{"formula": "NaSrTa2O6", "sg": "#65", "xc": "DFT-LDA", "lattice constant a [Å]": 7.835, "lattice constant b [Å]": 7.859, "lattice constant c [Å]": 3.985, "density [g/cm³]": 7.694, "mean distance to the nearest neighbour [Å]": 2.108, "shortest distance from O to its first shell of neighbours [Å]": 1.983}
{"formula": "Ti4AlSi3", "sg": "#6", "case": "-0.8% biaxial strain in the (010) plane", "xc": "r2SCAN meta-GGA", "lattice constant a [Å]": 5.021, "lattice constant b [Å]": 3.679, "lattice constant c [Å]": 6.547, "density [g/cm³]": 4.156, "mean distance to the nearest neighbour [Å]": 2.493, "shortest distance from Si to its first shell of neighbours [Å]": 2.408}
{"formula": "Gd2SeP", "sg": "#166", "xc": "DFT (PBEsol)", "lattice constant a [Å]": 4.018, "lattice constant c [Å]": 19.96, "density [g/cm³]": 7.577, "mean distance to the nearest neighbour [Å]": 2.824, "shortest distance from Se to its first shell of neighbours [Å]": 2.920, "longest distance from Se to its first shell of neighbours [Å]": 2.920}
{"formula": "FeB2N3", "sg": "#155", "case": "-0.8% biaxial strain in the (0001) plane", "xc": "rev-vdW-DF2", "lattice constant a [Å]": 4.444, "lattice constant c [Å]": 18.72, "density [g/cm³]": 3.718, "mean distance to the nearest neighbour [Å]": 1.507, "shortest distance from Fe to its first shell of neighbours [Å]": 1.754, "longest distance from Fe to its first shell of neighbours [Å]": 1.754}
{"formula": "Hf5C2N3", "sg": "#139", "case": "+1.2% uniaxial strain along [001]", "xc": "DFT (PBEsol)", "lattice constant a [Å]": 3.202, "lattice constant c [Å]": 22.99, "density [g/cm³]": 13.50, "mean distance to the nearest neighbour [Å]": 2.256, "shortest distance from C to its first shell of neighbours [Å]": 2.246, "longest distance from C to its first shell of neighbours [Å]": 2.325}
{"formula": "TaNbCN", "sg": "#156", "case": "-1.2% biaxial strain in the (11-20) plane", "xc": "DFT (PBEsol)", "lattice constant a [Å]": 3.231, "lattice constant c [Å]": 5.781, "density [g/cm³]": 9.377, "mean distance to the nearest neighbour [Å]": 2.014, "shortest distance from Nb to its first shell of neighbours [Å]": 2.024, "longest distance from Nb to its first shell of neighbours [Å]": 2.103}
{"formula": "AuBiS2", "sg": "#156", "xc": "DFT (PBEsol)", "lattice constant a [Å]": 4.175, "lattice constant c [Å]": 6.892, "density [g/cm³]": 7.502, "mean distance to the nearest neighbour [Å]": 2.574}
{"formula": "CdPb5O6", "case": "sheet", "xc": "DFT (PBEsol)", "lattice constant a [Å]": 4.259, "lattice constant b [Å]": 11.48, "mean distance to the nearest neighbour [Å]": 2.248, "height between the outermost atoms [Å]": 2.491, "shortest distance from Pb to its first shell of neighbours [Å]": 2.270, "longest distance from Pb to its first shell of neighbours [Å]": 2.373}
{"formula": "BiScO3", "sg": "#161", "case": "at 5 GPa", "xc": "DFT (PBEsol)", "lattice constant a [Å]": 5.664, "lattice constant c [Å]": 13.95, "density [g/cm³]": 7.761, "mean distance to the nearest neighbour [Å]": 2.093, "mean distance from the Sc site to its 6 nearest neighbours [Å]": 2.087}
{"formula": "Sc3P2", "sg": "#83", "case": "-1% biaxial strain in the (001) plane", "xc": "DFT (PBE)", "lattice constant a [Å]": 10.01, "lattice constant c [Å]": 3.790, "density [g/cm³]": 3.445, "mean distance to the nearest neighbour [Å]": 2.605, "shortest distance from Sc to its first shell of neighbours [Å]": 2.547, "longest distance from Sc to its first shell of neighbours [Å]": 3.039}
{"formula": "ordered W0.5Mo0.5N", "sg": "#156", "case": "-2% biaxial strain in the (0001) plane", "xc": "DFT (PBE)", "lattice constant a [Å]": 2.804, "lattice constant c [Å]": 11.65, "density [g/cm³]": 12.89, "mean distance to the nearest neighbour [Å]": 2.151, "shortest distance from N to its first shell of neighbours [Å]": 2.125, "longest distance from N to its first shell of neighbours [Å]": 2.243}
{"formula": "PdAuAg6", "sg": "#123", "case": "-2% uniaxial strain along [001]", "xc": "r2SCAN meta-GGA", "lattice constant a [Å]": 4.118, "lattice constant c [Å]": 7.995, "density [g/cm³]": 11.64, "mean distance to the nearest neighbour [Å]": 2.859, "shortest distance from Au to its first shell of neighbours [Å]": 2.891, "longest distance from Au to its first shell of neighbours [Å]": 2.912}
{"formula": "TaNbCo6", "sg": "Fm-3m", "xc": "r2SCAN meta-GGA", "lattice constant a [Å]": 7.203, "density [g/cm³]": 11.15, "mean distance to the nearest neighbour [Å]": 2.547}
{"formula": "TaMoSe4", "case": "sheet", "xc": "DFT (PBE)", "lattice constant a [Å]": 3.406, "lattice constant b [Å]": 5.908, "mean distance to the nearest neighbour [Å]": 2.570, "height between the outermost atoms [Å]": 3.352}
{"formula": "LaFe4Si2", "sg": "Pnnm", "xc": "DFT (PBE)", "lattice constant a [Å]": 6.717, "lattice constant b [Å]": 15.54, "lattice constant c [Å]": 4.048}
{"formula": "InCu2Sb", "sg": "#187", "xc": "DFT (PBE)", "lattice constant a [Å]": 4.192, "lattice constant c [Å]": 5.096, "density [g/cm³]": 7.784, "mean distance to the nearest neighbour [Å]": 2.629}
{"formula": "PtNiAlAs", "sg": "#31", "case": "+0.75% biaxial strain in the (001) plane", "xc": "DFT (PBE)", "lattice constant a [Å]": 3.731, "lattice constant b [Å]": 5.596, "lattice constant c [Å]": 5.853, "density [g/cm³]": 9.668, "mean distance to the nearest neighbour [Å]": 2.459, "shortest distance from As to its first shell of neighbours [Å]": 2.427}
{"formula": "K2SeCl3I3", "sg": "R3m", "case": "at 2 GPa", "xc": "DFT (PBEsol)", "lattice constant a [Å]": 7.379, "lattice constant c [Å]": 17.27, "density [g/cm³]": 3.941, "mean distance to the nearest neighbour [Å]": 2.777, "mean distance from the K site to its 12 nearest neighbours [Å]": 3.639}
{"formula": "Sn2CGe", "sg": "Pmm2", "case": "at 4.5 GPa", "xc": "DFT (PBEsol)", "lattice constant a [Å]": 3.192, "lattice constant b [Å]": 4.267, "lattice constant c [Å]": 5.872, "density [g/cm³]": 6.686, "mean distance to the nearest neighbour [Å]": 2.199, "shortest distance from C to its first shell of neighbours [Å]": 1.959}
{"formula": "V2Te3", "sg": "#148", "case": "+1% biaxial strain in the (0001) plane", "xc": "DFT (PBE)", "lattice constant a [Å]": 6.923, "lattice constant c [Å]": 18.30, "density [g/cm³]": 6.357, "mean distance to the nearest neighbour [Å]": 2.761, "shortest distance from V to its first shell of neighbours [Å]": 2.759, "longest distance from V to its first shell of neighbours [Å]": 3.065}
{"formula": "LiAgGeS3", "sg": "P21", "case": "+1% biaxial strain in the (001) plane", "xc": "DFT (PBE)", "lattice constant a [Å]": 6.898, "lattice constant b [Å]": 6.436, "lattice constant c [Å]": 6.876, "density [g/cm³]": 3.552, "mean distance to the nearest neighbour [Å]": 2.311, "shortest distance from Li to its first shell of neighbours [Å]": 2.432}
{"formula": "rosiaite-type SrSb2O6", "observed": "a = 5.272, c = 5.366 Å", "xc": "DFT (PBEsol)", "lattice constant a [Å]": 5.304, "lattice constant c [Å]": 5.378, "density [g/cm³]": 5.412, "mean distance to the nearest neighbour [Å]": 2.066, "shortest distance from O to its first shell of neighbours [Å]": 2.007, "longest distance from O to its first shell of neighbours [Å]": 2.007}
{"formula": "YFe2C2", "sg": "#70", "xc": "DFT (PBE)", "lattice constant a [Å]": 5.930, "lattice constant b [Å]": 8.408, "lattice constant c [Å]": 8.997}
{"formula": "ordered Ge0.5Sn0.5O2", "sg": "#164", "case": "at 2 GPa", "xc": "DFT (PBE)", "lattice constant a [Å]": 5.840, "lattice constant c [Å]": 9.949, "density [g/cm³]": 2.885, "mean distance to the nearest neighbour [Å]": 1.799}